formula, symmetry, system, theory, remark, result, lab value
Au, -, -, optB86b-vdW, -, bulk modulus B 159 GPa, bulk modulus = 180 GPa (fcc)
WSSe, "R3m, no. 160", -, vdW-DF-C09, -, calculated energy gap 0.82 eV, "WSSe (R3m): optical gap = 1.84 eV (film, 1 layer, photoluminescence band centre)"
Si7Ge4Sn3, "Cm, no. 8", +1.2% biaxial strain parallel to (010), GGA-PBE, -, strain energy 3.065 meV/atom; average in-plane stress (tensile positive) 1.719 GPa, -
Ta3Nb3Br16, Cm, -0.5% biaxial strain in the (001) plane, PBE+D3(BJ), -, strain energy 0.581 meV/atom; average in-plane stress (tensile positive) -0.648 GPa, -
GeTe, -, two-dimensional structure, GGA-PBEsol, -, calculated minimum direct band gap 0.782 eV, -
FeB-type TiSi, "Pnma, no. 62", +2.4% biaxial strain parallel to (001), r²SCAN, doubtful, electronic density of states near the Fermi level (within about 0.2 eV) 0.283 states/eV per atom, -
Pt, -, -, GGA-PBE, -, volume 15.6 Å³ per atom, volume = 15.09 Å³/atom (diffraction)
A-Gd2O3, -, uniaxially strained by -4.5% along [1-100], GGA-PBE, -, maximum local spin moment 6.881 Bohr magnetons, -